Simulation summary

PBE+U gives yttrium lead manganese oxide (YPb₂Mn₃O₈) [P4/mmm, No. 123] a maximum local spin moment of 4.110 Bohr magnetons.
HSE03 gives H1 Mn1 O2 [Pmn2₁, No. 31] (remark: not the ground state) a maximum local spin moment of 3.352 Bohr magnetons.
r²SCAN gives VSnS4 [P3m1] a maximum local spin moment of 1.288 Bohr magnetons.
In experiments on Ca2NiWO6 (P21/c), the ordered moment is 1.94 μB (for Ni, 10 K, neutron powder diffraction). GGA-PBE gives Ca2NiWO6 [Fm-3m] a maximum local spin moment of 1.711 Bohr magnetons.
LAK predicts that europium strontium vanadium oxide (EuSrVO₄) [I4mm, No. 107] (+2% uniaxial strain along [100]) has a maximum local spin moment of 6.230 Bohr magnetons.
optB86b-vdW+U gives titanium chromium oxide (TiCrO₄) [Pmn2₁, No. 31] a maximum local spin moment of 2.288 Bohr magnetons.
PBE+U gives Ca2 Cr2 O7 Si1 [P4̄2₁m, No. 113] a maximum local spin moment of 2.830 Bohr magnetons.
GGA-PBEsol predicts that potassium sodium nickel fluoride (KNaNiF₄) [I4mm, No. 107] has a maximum local spin moment of 1.706 Bohr magnetons.
r²SCAN gives V4Al6O15 [P1] a maximum local spin moment of 1.830 Bohr magnetons.
PBE+U gives BaSr2MnF10 [Cmcm] a maximum local spin moment of 3.260 Bohr magnetons.
RPBE gives NiVAsO6 [Cc] a maximum local spin moment of 1.546 Bohr magnetons.
PBE+U predicts that NiTeO4 [P21/c] has a maximum local spin moment of 1.790 Bohr magnetons.
GGA-PBE gives the Ni-Au compound Ni₃Au₅ [P4mm, No. 99] a maximum local spin moment of 0.486 Bohr magnetons.
HSE06@PBE predicts that antifluorite K₂ReBr₆ (-2% biaxial strain in the (111) plane) (remark: not the ground state) has a maximum local spin moment of 2.205 Bohr magnetons.
r²SCAN gives cobalt zinc telluride (CoZnTe₂) [P4̄m2, No. 115] (on the lattice of MnZnTe2) a maximum local spin moment of 2.252 Bohr magnetons.
r²SCAN gives magnesium manganese niobium oxide (Mg₂Mn₂Nb₂O₉) [P3̄c1, No. 165] a maximum local spin moment of 4.490 Bohr magnetons.
GGA-PBEsol predicts that barium calcium iron oxide (BaCaFe₂O₆) [P4/mmm, No. 123] (spins alternating (001) planes) has a maximum local spin moment of 2.806 Bohr magnetons and an E − EFM (reference started ferromagnetic) of 41.18 meV per Fe atom.
PBE+U predicts that strontium lanthanum vanadium oxide (Sr₂LaVO₆) [I4/m, No. 87] has a maximum local spin moment of 0.000 Bohr magnetons.
PBE+U gives Eu2Pd5Ge4 [Cmce] a maximum local spin moment of 6.740 Bohr magnetons.
Experimentally, LuVO3 (Pnma) has an ordered moment of 1.2 μB (single crystal, for V, single-crystal neutron diffraction and spherical neutron polarimetry). WC predicts that LuVO3 [Pm-3m] (remark: doubtful) has a maximum local spin moment of 0.396 Bohr magnetons.
GGA-PBE gives the Mg-Ni-In compound Mg₈Ni₃In [P3̄c1, No. 165] a maximum local spin moment of 0.000 Bohr magnetons.
Experiment gives LiMnPO4 (olivine, Pnma) an ordered moment of 5.2 μB (for Mn, neutron diffraction). GGA-PBE predicts that LiMnPO4 [Fdd2] (remark: not the ground state) has a maximum local spin moment of 4.500 Bohr magnetons and an E − E(Pnma) of 41.28 meV/atom.
GGA-PBE predicts that a two-dimensional structure of S1 Se1 V1 (-1% biaxial strain in its plane) has a maximum local spin moment of 0.901 Bohr magnetons, a strain-induced change in total energy of 2.610 meV/atom and an average in-plane stress (tensile positive) of -1.244 N/m.
GGA-PBE predicts that the Fe-Cu-Sn compound Fe₃Cu₇Sn₃ [P6₃, No. 173] has a maximum local spin moment of 2.450 Bohr magnetons.